Calculated properties

Compound & Space group & Case & Functional & Remark & Volume per atom [A^3/atom] & experimental value \\
\hline
zinc phosphide & Ia$\bar{3}$ & at 20 GPa & PBEsol & - & 15 & Zn3P2 (P42/nmc) at ambient pressure: volume 18.59 Å³/atom (diffraction) \\
24R-silicon carbide & - & -2.4% biaxial strain in the (0001) plane & MACE-MPA-0 (machine-learned potential) & - & 10 & unstrained SiC (24-layer polytype, R3m): volume 10.37 Å³/atom (diffraction) \\
titanium dioxide & P1 & - & PET-MAD-S 1.6 (machine-learned potential) & - & 25 & TiO2 (P42/mnm): volume 10.38 Å³/atom (diffraction) \\
Ba$_{2}$SrTi$_{3}$O$_{9}$ & Cmm2 & -1.2% biaxial strain in the (010) plane & PET-OMat-S (machine-learned potential) & - & 13 & - \\
YFeGe$_{2}$O$_{7}$ & C2/m & - & PBE+U & - & 13 & YFeGe2O7 (P21/m): volume 12.26 Å³/atom (diffraction) \\
Ti$_{3}$MoRuCo & P4mm & -1% biaxial strain in the (001) plane & MACE-MPA-0 (machine-learned potential) & - & 14 & - \\
RuAsP & Pmn21 & - & PET-OMat-S (machine-learned potential) & - & 16 & - \\
LuGe2 & Cmmm & +1% biaxial strain in the (100) plane & SevenNet-l3i5 (machine-learned potential) & doubtful: it relaxed to a cell whose proportions differ from the given one's by over 8% & 21 & - \\
SnCSi$_{2}$Se$_{8}$ & P3m1 & - & PBEsol & - & 49 & - \\
platinum digermanide & Pnnm & - & r²SCAN & - & 18 & volume 17.39 Å³/atom (diffraction) \\
ordered PdSe$_{0.75}$S$_{1.25}$ & R3 & - & r²SCAN & - & 18 & - \\
CaCNSb & R3m & - & PBEsol & - & 23 & - \\
MgZn$_{2}$S$_{3}$ & P3m1 & - & TPSS & - & 21 & - \\
W$_{3}$NbS$_{5}$Se$_{3}$ & P3m1 & - & rev-vdW-DF2 & - & 19 & - \\
PdCu$_{5}$ & C2/m & +0.8% biaxial strain in the (010) plane & PET-OMAD-S (machine-learned potential) & - & 12 & - \\
ordered AlP$_{0.5}$As$_{0.5}$ & R3m & +4.5% biaxial strain in the (0001) plane & PBEsol & - & 23 & - \\
MnFe$_{5}$Co & Cm & +1.5% biaxial strain in the (100) plane & PBE & - & 12 & - \\
Ag2Cu2In3Sn & Pmm2 & - & r²SCAN & - & 19 & - \\
K$_{2}$Cd$_{2}$PSb & P3m1 & - & PBE & - & 36 & - \\
Ge$_{2}$BiSbTeSe$_{4}$ & Cm & -2.4% biaxial strain in the (100) plane & PBE & - & 29 & - \\
carbon & Fd$\bar{3}$m & +1% biaxial strain in the (110) plane & PBEsol+D3(BJ) & - & 6 & unstrained C (Fd-3m): volume 5.67 Å³/atom (293 K, diffraction) \\
ordered Ga$_{1.5}$Al$_{0.5}$O$_{3}$ & R3 & -1% biaxial strain in the (0001) plane & GFN1-xTB (tight binding) & - & 10 & - \\
Ga$_{5}$AlAs$_{6}$ & R3 & - & GFN1-xTB (tight binding) & - & 24 & - \\
MnSi & P63/mmc & started as NiAs type & PBEsol & - & 11 & MnSi (P213): volume 11.84 Å³/atom (diffraction) \\
AlInGa6As8 & I-42m & -0.5% uniaxial strain along [100] & LDA & - & 23 & - \\
2H-aluminum phosphide & - & - & r²SCAN & - & 21 & - \\
ordered IrGe$_{0.25}$Si$_{0.75}$ & Pm & - & MACE-MPA-0 (machine-learned potential) & - & 15 & - \\
ordered Ga$_{0.75}$Al$_{0.25}$Sb & P$\bar{4}$m2 & - & PBEsol & - & 29 & - \\
TiNiSi$_{4}$ & Amm2 & at 2 GPa & PBE & - & 13 & - \\
La$_{2}$RuAlO$_{6}$ & Fm$\bar{3}$m & - & SevenNet-l3i5 (machine-learned potential) & - & 12 & - \\
RuNi$_{3}$Si$_{4}$ & Pm & - & PBEsol & - & 12 & - \\
Sn$_{6}$Ge$_{5}$Si & Cm & - & r2SCAN+SOC & - & 29 & - \\